| Crystal | Space group | Case | observed | Theory | Remark | Result |
|---|---|---|---|---|---|---|
| SrGa5 | P6/mmm | - | - | PBEsol | - | DOS near E_F (about ±0.2 eV) 0.412 states/eV per atom; modulus of rigidity (Hill average) 20.09 GPa; Young's modulus E in the Hill approximation 53.00 GPa; elastic stiffness coefficient c11 81.39 GPa; elastic stiffness coefficient c12 59.56 GPa; elastic stiffness coefficient c13 21.61 GPa |
| Cd3ZnSe3Te | Cm | under uniaxial strain of +1.5% in the [100] direction, other dimensions fixed | - | r²SCAN | without LO-TO splitting | highest Γ-point phonon frequency 186 cm⁻¹ |
| FeSi2 | Fm-3m | -0.5% biaxial strain in the (111) plane | unstrained FeSi2 (β, orthorhombic, Cmce): band gap = 0.87 eV (298 K, direct) | r²SCAN-L | - | computed VBM–CBM gap 0.00 eV |
| InGa2P2As | Cm | - | - | PBEsol | - | lowest zone-center optical phonon frequency (negative if imaginary) 70.29 cm⁻¹ |
| Co3AlGa2 | P-3m1 | - | - | RPA@r²SCAN | - | E_mix (ref. CoAl and CoGa, both Pm-3m) -2.758 meV/atom |
| Ba2IrO4 | I4/mmm | -0.5% isotropic strain within the (110) plane | - | PET-MAD-S 1.6 (machine-learned potential) | - | lowest zone-center optical phonon frequency (negative if imaginary) 98.34 cm⁻¹ |
| Li2SrPbSb2 | P-3m1 | - | - | r²SCAN | - | threshold energy for strong absorption (10 per micrometer) 1.237 eV; R(589 nm) 56.26 %; real part of the complex refractive index at 589 nm 4.536; extinction coefficient at 589 nm 3.292; real part of the complex refractive index at 193 nm 0.965; extinction coefficient at 193 nm 1.921 |
| Ta4Al3 | P6/mmm | - | - | r²SCAN+SOC | - | DOS near E_F (about ±0.2 eV) 0.709 states/eV per atom |
| YbNi4Cd | F-43m | - | - | r²SCAN+SOC | - | volume 13.8 Å3/atom |
| A15 V3Pt | Pm-3n | +0.75% uniaxial strain along [110] | - | r²SCAN | - | crystallographic density D_x 10.53 g cm⁻³; avg. NN distance r_NN 2.462 Å; shortest bond length from V to its first coordination sphere 2.389 Å; longest V bond length in the first coordination shell 2.947 Å; strain averaged over the two transverse directions -0.235 % |
| KBa2SbO5 | Immm | - | - | PBEsol | - | modulus of rigidity (Hill average) 28.29 GPa; Young's modulus E in the Hill approximation 76.11 GPa; isotropic Poisson ratio (VRH) 0.345; polycrystalline P-wave velocity 4.667 km/s; shear sound speed (polycrystalline) 2.271 km/s |
| LiAgO | Cmmm | - | - | r²SCAN | - | volume 12.1 Å3/atom |
| TiGaSi | Cmcm | - | - | HISS | - | bulk modulus B_0 139 GPa |
| Cs2Hg3Zr2S8 | P-1 | - | - | r²SCAN | doubtful | conduction-band effective mass 0.54 m0 |
| BiSb5WO12 | P1 | - | - | r²SCAN | - | average distance from Sb to its 7 nearest neighbors 2.621 Å |
| Lu2PdAg | P4/mmm | at the lattice parameters of Sc2PdAg | - | r²SCAN | without LO-TO splitting | highest Γ-point phonon frequency 150 cm⁻¹ |
| CsRb2Ir3S6 | Cm | +1% isotropic strain within the (001) plane | - | PET-MAD-S 1.6+D3(BJ) (machine-learned potential) | - | volume 21.6 Å3/atom |
| Mg2PtZn3 | R-3m | - | - | PBEsol | - | formation energy -0.45 eV atom⁻¹ |
| La2Zr2O7 | Fd-3m | - | volume = 14.35 Å³/atom (diffraction) | PBEsol | - | volume 14.1 Å3/atom |
| HfMoS3Te | P3m1 | under 1 GPa pressure | - | r²SCAN+D3(BJ) | - | lattice parameter along the a axis 3.350 Å; c-axis lattice parameter 12.81 Å; crystallographic density D_x 6.643 g cm⁻³; avg. NN distance r_NN 2.528 Å; shortest bond length from S to its first coordination sphere 2.445 Å; longest S bond length in the first coordination shell 2.463 Å |
| PbGe2Si3N8 | R-3m | - | - | PBEsol | - | computed lowest direct bandgap 0.900 eV |
| InGa4As4Bi | Imm2 | - | - | PET-MAD-S 1.6 (machine-learned potential) | - | modulus of rigidity (Hill average) 33.17 GPa; Young's modulus E in the Hill approximation 83.04 GPa; isotropic Poisson ratio (VRH) 0.252; polycrystalline P-wave velocity 4.136 km/s; shear sound speed (polycrystalline) 2.382 km/s; θ_D from the mean sound velocity 267.1 K |
| SrCaCdAsSb | Cmc2_1 | uniaxial [100] strain of -1% | - | MACE-MPA-0 (machine-learned potential) | - | volume 29.4 Å3/atom |
| LiTaOsGe | F-43m | at the lattice parameters of LiTaOsSi | - | LDA | - | computed VBM–CBM gap 0.49 eV |
| Zr3HfCu2 | P4/mmm | - | - | LDA | - | formation energy -0.10 eV atom⁻¹ |
| SrCaAl4O8 | Pm | - | - | vdW-DF | - | formation energy -3.32 eV atom⁻¹ |
| MgAl2GeN4 | I-42m | - | - | LDA | - | formation energy -1.28 eV atom⁻¹ |
| Ti2ZrS4Se2 | P3m1 | -1% isotropic strain within the (0001) plane | - | r²SCAN+D3(BJ) | - | lowest zone-center optical phonon frequency (negative if imaginary) 26.46 cm⁻¹ |
| plutonium trichloride (PuCl3) | P6_3/m | - | - | BLYP+U | - | total magnetic moment per atom 1.25 Bohr magnetons per atom |
| V3Zn6Al2Ga | C2/m | -2.25% isotropic strain within the (001) plane | - | PET-OMat-S (machine-learned potential) | - | strain energy per atom 12.44 meV/atom; ⟨σ_∥⟩ (tension positive) -6.552 GPa |
| MgLaCu2 | P6_3/mmc | - | - | SG4 | - | formation energy -0.13 eV atom⁻¹ |
| Ti3MoN2 | Imma | at the lattice parameters of HfTi3N2 | - | HSE12+SOC | - | computed VBM–CBM gap 0.00 eV |